Computed values

Sr2Pb2Bi2AsCl3 (Cm) by HSE06 -> calculated bandgap energy 0.38 eV
TiGeSi (Fdd2) by RPBE (remark: doubtful: it includes the strain energy of another functional's geometry) -> formation energy per atom -0.38 eV per atom
C16 Al2Cu, (100) face, 9.0 Å film by r2SCAN -> ⟨dNN⟩ 2.464 Å, film thickness (nucleus to nucleus) 7.271 Å, minimum distance between any two atoms 2.406 Å
rock-salt scandium nitride, (110) face, 11.1 Å film by PBEsol -> workfunction 3.19 eV
gadolinium scandate (GdScO3) (P-3m1) by PBE -> average volume per atom 12.8 Å3/atom [observed: GdScO3 (Pnma): volume 12.47 Å³/atom (diffraction)]
BiSbTe3 (P2/m) by PBE+D3(BJ) (remark: doubtful: the gap is so narrow that the bands may be crossed or inverted) -> calculated bandgap energy 0.13 eV
ordered Hf0.5Zr0.5Si, (010)-oriented film, about 11 Å thick (on the ordered crystal's own axes), with Ti for the outermost Zr by PBE -> calculated bandgap energy 0.00 eV
GeBi2S2Te2 (R-3m), (10-11) surface, 3.5 Å film by r2SCAN -> workfunction 4.42 eV
Pt3AuBi2Sn2 intermetallic (P3m1) by PET-MAD-S 1.6 (machine-learned potential) -> shear modulus (VRH average) 28.69 GPa, isotropic Young's modulus in the Voigt–Reuss–Hill (VRH) scheme 78.25 GPa, highest zone-center phonon frequency of the computed cell 168.8 cm^-1
W2MoGe2Si4 (Imm2), (010) surface, 19.6 Å film by PBE -> density of states within about 0.2 eV of the Fermi energy 0.402 states/eV per atom
wurtzite GaN (P63mc), (10-10) surface, 11.2 Å film by HSE06@PBE -> calculated minimum direct energy gap 2.656 eV [observed: bulk GaN (wurtzite, P63mc): band gap 3.4 eV (optical)]
calcium copper fluoride (CaCuF4) (I4/mcm) by LDA+U -> max. atomic spin moment ms 0.753 Bohr magnetons
CsKGe2I6 (R3m) by mBJ -> effective mass of electrons 0.33 m_0
yttrium scandium nitride (YSc5N6) (P-3m1), Sc-site Al (site 3 of 3), 1 in 15 by PBEsol -> a-axis lattice constant 3.197 Å, length of lattice vector c 15.66 Å, average bond length at the dopant site (6 nearest neighbors) 2.182 Å, relative change in volume per atom -1.199 %
indium gallium aluminum phosphide (InGaAl2P4) (R3m), (11-20) face, 9.8 Å film by HSE06+D3(BJ) -> calculated minimum direct energy gap 1.997 eV
InAlAsSb (R3m), (11-20) face, 5.9 Å film by LDA -> workfunction 4.42 eV
Al4Te2SeS, 2D sheet by HSE06 (remark: doubtful) -> ionization energy 5.42 eV
molybdenum tin sulfide (MoSn2S6) (R-3), 2D sheet, 2 layers by rev-vdW-DF2 (remark: doubtful: the cells may differ in a second way, such as a distortion that only some of them made, so their differences needn't come from the stated change) -> workfunction 6.04 eV
tin platinum sulfide (SnPtS4) (Imma), (110) face, 7.6 Å film by PBEsol -> γ_surf 0.60 J/m^2
sodium hexafluoroarsenate (NaAsF6) (R-3) by PBEsol -> a-axis lattice constant 5.381 Å, length of lattice vector c 14.25 Å [observed: a = 5.336, c = 13.979 Å (powder XRD)]
KYS2 (R-3m), (11-20) surface, 4.1 Å film by SCAN -> EA 2.05 eV
TaNbN2 (Imm2), (100) surface, 10.1 Å film by PBEsol -> ⟨dNN⟩ 2.121 Å, film thickness (nucleus to nucleus) 8.595 Å, minimum distance between any two atoms 1.971 Å
barium titanium vanadium oxide (Ba2TiVO6) (P4/mmm) by PBE -> average volume per atom 12.7 Å3/atom
CaMg2WO6 (P21/c) by WC (remark: doubtful: it includes the strain energy of another functional's geometry) -> formation energy per atom -2.62 eV per atom
ZB gallium arsenide, (110) face, 18.4 Å film by r2SCAN -> γ_surf 0.73 J/m^2 [observed: surface energy 0.76 J/m² (single crystal, (110) face, double cantilever beam)]
Fe3Sn intermetallic (P63/mmc), (0001) face, 8.5 Å film by r2SCAN -> density of states within about 0.2 eV of the Fermi energy 0.807 states/eV per atom, DOS spin polarization near EF -58.53 %, max. atomic spin moment ms 2.812 Bohr magnetons
WMoS3Se (Cm), 2D sheet, 2 layers by PBE0@PBE (remark: doubtful) -> ionization energy 6.19 eV
titanium disilicide (TiSi2), (100)-oriented film, about 7 Å thick, with Zr for the outermost Ti by PBE -> workfunction 3.64 eV
chalcopyrite copper gallium diselenide, (110) face, 8.1 Å film by PBE -> calculated minimum direct energy gap 1.004 eV [observed: bulk CuGaSe2 (chalcopyrite, I-42d): band gap 1.71 eV]
titanium molybdenum carbide (TiMoC) (I-4m2), (100) face, 4.3 Å film by PBE -> density of states within about 0.2 eV of the Fermi energy 0.717 states/eV per atom
ordered CdSe0.5S0.5 (P-4m2) by PET-MAD-S 1.6 (machine-learned potential) -> bulk modulus B0 54 GPa
iridium(III) selenide (Ir2Se3) (Pbcn), (010) face, 6.3 Å film by LAK -> workfunction 5.16 eV